Computed values

With DFT-HSE06, we obtain for monoclinic CuAgCdSiSe<sub>2</sub>Te<sub>2</sub> in #5 a volume of 27 Å³ per atom.
Calculations on BaMg2Si2O7 in C2/c (+1.5% biaxial strain in the (001) plane) with DFT-HSE06 yield a volume of 14 Å³ per atom. As measured, unstrained BaMg2Si2O7 (C2/c) has a volume of 13.19 Å³/atom (diffraction).
With DFT-HSE06, we obtain for Li2O in Pnma a volume of 8 Å³ per atom. As measured, Li2O (Fm-3m) has a volume of 8.18 Å³/atom (diffraction).
Calculations on InAl2B2Sb4P in Imm2 with MACE-MPA-0 (machine-learned potential) yield a volume of 24 Å³ per atom.
Calculations on trigonal AcRuCoO<sub>6</sub> in #163 with DFT-r2SCAN yield a volume of 13 Å³ per atom.
With DFT-r2SCAN, we obtain for monoclinic Mg<sub>2</sub>ZrHfN<sub>4</sub> in #10 a volume of 11 Å³ per atom.
With DFT-r2SCAN, we obtain for rhombohedral ZnInPTe in #160 a volume of 27 Å³ per atom.
With SCAN, we obtain for Al2SnSe in I-42d (at 4 GPa) a volume of 25 Å³ per atom.